Calculated properties

- HfTiN₂ (P6̄m2): PET-MAD-S 1.6 (machine-learned potential) lowest optical phonon at the zone centre (negative if imaginary) 197.6 cm⁻¹
- hexagonal diamond Si (P63/mmc), +4.5% biaxial strain in the (0001) plane: LDA lowest optical phonon at the zone centre (negative if imaginary) 90.47 cm⁻¹
- Zn₂SnGeO₆ (R3): PBE lowest optical phonon at the zone centre (negative if imaginary) 107.1 cm⁻¹
- EuSnN₂ (P3m1): PET-OMat-S (machine-learned potential) lowest optical phonon at the zone centre (negative if imaginary) 76.96 cm⁻¹
- PbSi₅C₅Sn (P3m1): SevenNet-l3i5 (machine-learned potential) lowest optical phonon at the zone centre (negative if imaginary) 32.79 cm⁻¹
- hexagonal-diamond germanium, +1.2% (0001) biaxial strain: rev-vdW-DF2 lowest optical phonon at the zone centre (negative if imaginary) 47.52 cm⁻¹
- PbZrO₃ (lead zirconate) (Amm2), -0.75% uniaxial deformation along [010]: PBEsol lowest optical phonon at the zone centre (negative if imaginary) -69.29 cm⁻¹
- ZnSiN2 (R-3m), -3% biaxial strain in the (0001) plane, other dimensions held: PBE lowest optical phonon at the zone centre (negative if imaginary) 103.0 cm⁻¹, mean electronic relative permittivity 6.589, long-wavelength refractive index (mean over directions) 2.567, birefringence (extraordinary less ordinary index) 0.247 [experiment: ZnSiN2 (Pna21): refractive index = 2.179 (film, at 676.4 nm, in the basal plane, TE min guided mode, assumed to be n_x)]
- Al2CS (R3m), -3% biaxial strain in the (0001) plane: PBE lowest optical phonon at the zone centre (negative if imaginary) 141.3 cm⁻¹, mean electronic relative permittivity 7.021, long-wavelength refractive index (mean over directions) 2.650
- tetrataenite (NiFe), external pressure of 15 GPa: EAM (force field) lowest optical phonon at the zone centre (negative if imaginary) 420.4 cm⁻¹
- TaNbCN (P3m1), -3.6% equibiaxial strain in (101̄0), other strain components zero: PBEsol lowest optical phonon at the zone centre (negative if imaginary) 80.43 cm⁻¹
- InI (Cmcm): PBE lowest optical phonon at the zone centre (negative if imaginary) 21.34 cm⁻¹
- Cs₂PdF₆ (Fm3̄m): PBEsol lowest optical phonon at the zone centre (negative if imaginary) 60.11 cm⁻¹
- FeCoPt2B2 (Fmm2): PET-OMat-S (machine-learned potential) lowest optical phonon at the zone centre (negative if imaginary) -79.52 cm⁻¹
- BiI3-type arsenic triiodide, same cell size and shape as SbI₃: PBE+D3(BJ) lowest optical phonon at the zone centre (negative if imaginary) 35.03 cm⁻¹, mean electronic relative permittivity 7.141, long-wavelength refractive index (mean over directions) 2.672, birefringence (extraordinary less ordinary index) -0.471 [experiment: unstrained AsI3 (R-3): electronic permittivity = 4.8 (in the basal plane); unstrained AsI3 (hexagonal, R-3): refractive index = 2.23 (at 589 nm, along c, approximate)]
- ZnGeN2 (R3m), -0.8% biaxial strain in the (0001) plane: LDA lowest optical phonon at the zone centre (negative if imaginary) 122.6 cm⁻¹
- ZrTiMoN₃ (P3m1): MACE-MPA-0 (machine-learned potential) lowest optical phonon at the zone centre (negative if imaginary) 101.3 cm⁻¹
- B₂NP (P4̄m2): PBEsol lowest optical phonon at the zone centre (negative if imaginary) 401.6 cm⁻¹
- Li₆PBi (P6̄m2), +0.75% (0001) biaxial strain: PBEsol lowest optical phonon at the zone centre (negative if imaginary) 78.07 cm⁻¹
- Ge₃Si₃N₈ (R3): LDA lowest optical phonon at the zone centre (negative if imaginary) 179.0 cm⁻¹
- BaCaSn₂O₆ (Imm2): MACE-MPA-0 (machine-learned potential) lowest optical phonon at the zone centre (negative if imaginary) -87.02 cm⁻¹
- CuZnS₂ (P3m1), +1% (0001) biaxial strain: PBEsol lowest optical phonon at the zone centre (negative if imaginary) 69.76 cm⁻¹
- 2H-SiC (P63mc), -1.2% biaxial strain in the (10-10) plane: AM05 lowest optical phonon at the zone centre (negative if imaginary) 249.6 cm⁻¹
- TiVW₂ (P2/m): PBE lowest optical phonon at the zone centre (negative if imaginary) 126.0 cm⁻¹